Computed values

1T-GeS2 (space group P-3m1) by r2SCAN+rVV10 => calculated E_gap 0.93 eV; vs lab value: GeS2 (amorphous): optical gap 3.15 eV
fluorite-type mercury(II) fluoride by DFT-PBEsol => cell volume per atom 14.2 Å3/atom; vs lab value: volume 14.17 Å³/atom (diffraction)
FeCrB2 (space group Amm2) by DFT-PBEsol => Voigt-Reuss-Hill Poisson ratio ν_VRH 0.227, speed of sound (longitudinal, polycrystalline) 9.117 km s⁻¹, shear sound speed (polycrystalline) 5.419 km s⁻¹, θD from the mean sound velocity 892.5 K
AlInP2 (space group P-4m2), +1% (110) biaxial strain by mBJ => calculated E_gap 2.26 eV; vs lab value: Al0.5In0.5P (alloy, F-43m): smallest direct gap 2.61 eV (film, 6e+17 carriers per cm³, p-type cladding layer in laser structure, photoreflectance)